{"compound": "BaAl2Se4", "space_group": "I422", "system": "gap: HSE06, wavelength: 589, thickness: 500", "method": "r²SCAN+rVV10 with independent particles and HSE06's gap, where absorption reaches 1 per μm", "remark": "by direct transitions alone, 0.12 eV above the indirect gap", "photon energy at which absorption reaches 1 per μm [eV]": 4.26}
{"compound": "trigonal Na₃Nb₃O₆(BO₃)₂", "space_group": "P31m", "method": "G0W0@r²SCAN", "computed excess of the least direct gap over the band gap by G0W0, before the exciton [eV]": 0.19}
{"compound": "rhombohedral YCuAl₂", "space_group": "R3̄m", "method": "r2SCAN meta-GGA", "shear modulus [GPa]": 61, "Young's modulus [GPa]": 151}
{"compound": "tetragonal BaCuSeF", "space_group": "P4/nmm", "method": "r2SCAN meta-GGA", "volume [Å³ per atom]": 20.4}
{"compound": "rhombohedral P₄Br₃Cl₁₁", "space_group": "R3", "method": "r²SCAN+D4", "computed band gap [eV]": 2.45}
{"compound": "rhombohedral LiMgTl₂", "space_group": "R3̄m", "method": "r2SCAN meta-GGA", "formation energy [eV per atom]": -0.11}
{"compound": "Li5AlO4", "space_group": "I-42m", "method": "r2SCAN meta-GGA", "volume [Å³ per atom]": 8.7, "lab value": "Li5AlO4 (Pmmn): volume 9.35 Å³/atom (diffraction)"}
{"compound": "monoclinic Lu₂CdTiO₆", "space_group": "Pm", "method": "r2SCAN meta-GGA", "computed band gap [eV]": 3.18}
{"compound": "rhombohedral MnCrF₆", "space_group": "R3̄", "method": "r2SCAN meta-GGA", "largest atomic moment [μB]": 3.28, "magnetisation [T]": 0.00}
{"compound": "FeCrF6", "space_group": "R-3", "method": "r²SCAN+U", "largest atomic moment [μB]": 4.10, "magnetisation [T]": 0.24, "lead of parallel spins over the best other order [meV per magnetic atom]": -34.4}
{"compound": "tetragonal Li₃NiMn₂F₁₂", "space_group": "I4₁md", "method": "r²SCAN+U", "computed band gap [eV]": 1.01}
{"compound": "tetragonal K₃NiO₄", "space_group": "I4̄2m", "method": "r2SCAN meta-GGA", "formation energy [eV per atom]": -1.12}
{"compound": "NaBa2CuThSe5", "space_group": "Cm", "method": "r²SCAN+rVV10", "volume [Å³ per atom]": 28.3}
{"compound": "orthorhombic CsCo₂S₃", "space_group": "Cmcm", "system": "anion: S", "method": "r2SCAN meta-GGA", "energy of hydrolysis to H2S [eV per H₂O]": -0.26}
{"compound": "orthorhombic Li₂NiFe₂O₅", "space_group": "Cmcm", "system": "element: Fe", "method": "r²SCAN, contact part", "contact hyperfine field at Fe [T]": 30.7}
{"compound": "delafossite CoPdO₂", "method": "r2SCAN meta-GGA", "magnetic moment [μB per atom]": 0.00}
{"compound": "hexagonal FeTa₃S₆", "space_group": "P6₃22", "method": "r2SCAN meta-GGA", "remark": "the magnetic order is undecided", "largest atomic moment [μB]": 3.20, "magnetisation [T]": 0.23, "size of the spin polarisation at Fermi level [%]": 12, "lead of parallel spins over the best other order [meV per magnetic atom]": 0.0}
{"compound": "trigonal Hf₂SnO₂S₄", "space_group": "P3̄m1", "method": "HSE06 hybrid DFT", "computed band gap [eV]": 2.41}
{"compound": "tetragonal NaLiLa₂O₄", "space_group": "I4̄m2", "method": "HSE06 hybrid DFT", "computed least direct gap [eV]": 4.46}
{"compound": "orthorhombic NpFeSi", "space_group": "Pnma", "method": "r2SCAN meta-GGA", "volume [Å³ per atom]": 16.9}
{"compound": "tetragonal LiMnAs", "space_group": "P4/nmm", "method": "r2SCAN meta-GGA", "formation energy [eV per atom]": -0.71}
{"compound": "KNiO2", "space_group": "Pna21", "method": "r²SCAN+U", "formation energy [eV per atom]": -1.19}
{"compound": "orthorhombic MnSiN₂", "space_group": "Pna2₁", "system": "transition: Néel", "method": "r²SCAN linear response, Monte Carlo", "Néel temperature by linear response [K]": 529, "lab value": "Néel temperature 443 K (by magnetic susceptibility, on a polycrystal)"}
{"compound": "cubic Sm₃Pd₃Sb₄", "space_group": "I4̄3d", "method": "r2SCAN meta-GGA", "formation energy [eV per atom]": -1.06}
{"compound": "monoclinic CoPS", "space_group": "P2₁/c", "method": "r2SCAN meta-GGA", "formation energy [eV per atom]": -0.43}
{"compound": "monoclinic WOCl₃", "space_group": "C2", "method": "r²SCAN+U+rVV10", "largest altermagnetic splitting [eV]": 0.24, "mean altermagnetic splitting [eV]": 0.073, "lead of the best altermagnetic order over the best other [meV per magnetic atom]": 0.0}
{"compound": "orthorhombic TaCoSi", "space_group": "Pnma", "method": "r2SCAN meta-GGA", "shear modulus [GPa]": 150, "Young's modulus [GPa]": 377}
{"compound": "NiMn2Cr2Se6", "space_group": "C2/m", "method": "r2SCAN meta-GGA", "formation energy [eV per atom]": -0.76}
{"compound": "HgO", "space_group": "R-3", "method": "r²SCAN+rVV10", "formation energy [eV per atom]": -0.32, "lab value": "HgO (Pnma): formation enthalpy -21.62 kcal/mol, or -0.4688 eV/atom (yellow form)"}
{"compound": "monoclinic Cs₃LiAg₂Bi₂", "space_group": "C2/m", "method": "r²SCAN+rVV10", "density [g/cm³]": 5.65, "cohesive energy [eV/atom]": 2.34}
{"compound": "trigonal La₂Cd₃Cl₁₂", "space_group": "P3̄", "system": "without spin polarization", "method": "r²SCAN+rVV10", "shear modulus [GPa]": 14, "Young's modulus [GPa]": 37.1}
{"compound": "orthorhombic Tl₂SeS", "space_group": "Fmmm", "method": "HSE06 hybrid DFT", "computed least direct gap [eV]": 1.27}